First-principles data

GFN1-xTB (tight binding) run on wurtzite gallium mononitride in P63mc, no. 186 finished: shear modulus (Hill average) = 52.92 GPa, Young's modulus (Hill average) = 134.5 GPa, elastic constant C11 = 175.8 GPa, elastic constant C12 = 64.61 GPa, elastic constant C13 = 49.38 GPa, elastic constant C33 = 201.0 GPa [experiment: shear modulus 121 GPa (hexagonal, Voigt average of measured single-crystal stiffnesses), Young's modulus 320 GPa, C11 390 GPa (wurtzite), C12 145 GPa (single crystal, 300 K), C13 106 GPa (wurtzite), C33 398 GPa (single crystal, 300 K)]
PET-OMAD-S (machine-learned potential) run on ScAlN2 in Pna21 (remark: doubtful: it relaxed to a cell whose proportions differ from the given one's by over 8%) finished: formation energy = -1.61 eV per atom
PET-OMat-S (machine-learned potential) run on CuAu-ordered GaAlAs2, -2% biaxial strain parallel to (001) (remark: without LO-TO splitting) finished: highest zone-center phonon frequency = 369 cm⁻¹
MACE-MPA-0 (machine-learned potential) run on trigonal MnWPAs in P3m1, no. 156 (remark: not the ground state) finished: volume = 14.2 Å³ per atom
DFT (PBE) run on tetragonal TaW6 in I4/mmm, no. 139, -1.5% biaxial strain parallel to (001) (remark: doubtful) finished: density of states within about 0.2 eV of the Fermi level = 0.348 states/eV per atom
DFT (PBE) run on monoclinic hafnium(IV) silicate in P2, no. 3 finished: calculated band gap = 4.81 eV [experiment: HfSiO4 (amorphous): band gap 6.0 eV]
r2SCAN+D4 run on Ca3Ga in Fm-3m, at 4 GPa finished: volume = 26.5 Å³ per atom
WC run on LiCaSb in P4/nmm, +3% biaxial strain in the (001) plane finished: volume = 25.2 Å³ per atom
DFT (PBEsol) run on Ge9C in Cm, -1.5% biaxial strain in the (010) plane finished: volume = 19.9 Å³ per atom
DFT (PBEsol) run on tetragonal perovskite strontium tin oxide, -3% biaxial strain parallel to (100) finished: mean electron effective mass = 0.30 electron masses
DFT-LDA run on monoclinic Ca3ZnCu2O6 in P2/m, no. 10 finished: calculated band gap = 0.00 eV
HSE06@PBE run on CdHgBr4, free-standing 2D crystal, uniaxial strain ε_yy = +1.6%, y in-plane and ⊥ shortest lattice vector finished: ionization potential = 7.84 eV
DFT-LDA run on rhombohedral CaHfO2F2 in R3m, no. 160 finished: volume = 11.6 Å³ per atom
SevenNet-0 (machine-learned potential) run on Sn3GeSi2N8 in Pm, -1% uniaxial strain along [001] finished: volume = 13.9 Å³ per atom
PET-OMAD-S (machine-learned potential) run on Sn2GeSi in P3m1, -0.75% biaxial strain in the (0001) plane finished: energy relative to the unstrained cell = 1.085 meV/atom, mean in-plane stress, positive in tension = -0.844 GPa
PET-MAD-S 1.6 (machine-learned potential) run on orthorhombic Nb3Mo3PtAl in Pmm2, no. 25, -2.25% biaxial strain parallel to (100) finished: energy relative to the unstrained cell = 20.73 meV/atom, mean in-plane stress, positive in tension = -9.454 GPa
DFT (PBEsol) run on hexagonal dihafnium sulfide in P63/mmc, no. 194 finished: volume = 18.8 Å³ per atom
DFT (PBE) run on orthorhombic KNaNiF4 in Fmm2, no. 42, under 2.5 GPa pressure finished: largest spin moment on one atom = 1.572 μB
DFT (PBEsol) run on cubic Ti2Si in Fd-3m, no. 227 finished: volume = 16.8 Å³ per atom
PBE+D3(BJ) run on LiPb in Amm2 finished: volume = 23.0 Å³ per atom [experiment: LiPb (R-3m): volume 22.21 Å³/atom (diffraction)]
DFT (PBE) run on orthorhombic NaAuO in Cmme, no. 67 finished: volume = 19.7 Å³ per atom
HSE06 hybrid DFT run on HfNF in F-43m finished: calculated band gap = 5.38 eV
HSE06@PBE run on trigonal GaAlSeS in P3m1, no. 156, -1.2% biaxial strain parallel to (0001) finished: calculated smallest direct gap = 2.834 eV
RPBE run on orthorhombic Sr2ZrSnO6 in Amm2, no. 38 (remark: doubtful: it includes the strain energy of another functional's geometry) finished: formation energy = -2.63 eV per atom